r²SCAN+DMFT at 600 K with a fixed double counting run on Co4Ga3Ge in R3 (remark: with mostly assumed scattering) finished: κ_e(600 K) from paramagnetic DMFT = 12.5 W/m-K
r²SCAN run on half-Heusler ScRhTe, temperature: 600, carriers: electrons, doping: 19 finished: ratio of the maximum n-type power factor along the best axis to the worst-axis power factor at the same carrier concentration (AMSET, 600 K) = 1.0, maximum figure of merit zT under electron doping at 600 K using an assumed lattice thermal conductivity = 1.85, deformation potential Ξ of the conduction band = 2.1 eV, electronic relative permittivity ε_el provided to AMSET = 15.1, total (electronic + ionic) dielectric constant passed to AMSET = 20.3, effective POP energy = 29 meV
r²SCAN+U run on monoclinic cupric fluoride finished: maximum on-site magnetic moment = 0.80 μ_B, J_s = 0.00 T, energy gain of the FM state over the most stable alternative spin configuration = -20 meV per magnetic atom [experiment: ordered moment 0.75 μB (monoclinic distorted rutile, for Cu, neutron powder diffraction)]
r²SCAN+U run on orthorhombic nickel orthophosphate in Cmce finished: E_form = -1.97 eV per atom
HSE06+D3 run on ilmenite-type calcium tin oxide finished: computed direct band gap = 5.31 eV, computed band gap including spin-orbit coupling = 5.02 eV, density = 5.28 g/cc, ΔE vs. competing phases = 23 meV atom⁻¹ [experiment: band gap 4.4 eV (powder, optical absorption); CaSnO3 (perovskite type, Pnma): density 5.572 g/cm³ (X-ray cell volume)]
r²SCAN run on orthorhombic Ag7Te2Br3 in Cmc21 finished: atomic volume = 25.6 Å^3/atom
r²SCAN run on orthorhombic Ca3HgO4 in Pmmn finished: atomic volume = 16.4 Å^3/atom
r²SCAN run on W5Si3 in I4/mcm, (211) surface finished: workfunction = 4.59 eV
r²SCAN run on monoclinic monocalcium gallate finished: density = 4.37 g/cc, ΔE vs. competing phases = 1 meV atom⁻¹, E_coh = 5.19 eV per atom
r²SCAN run on V2AlC MAX phase in P63/mmc finished: E_form = -0.57 eV per atom [experiment: formation enthalpy -188.3 kJ/mol (298 K, from measured equilibrium temperature)]
HSE06 run on monoclinic Cu2CdSiSe4 in Pc finished: computed band gap E_g = 1.69 eV
r²SCAN run on tetragonal TmZnSn2 in P4/nmm finished: G = 35 GPa, Young's modulus = 89 GPa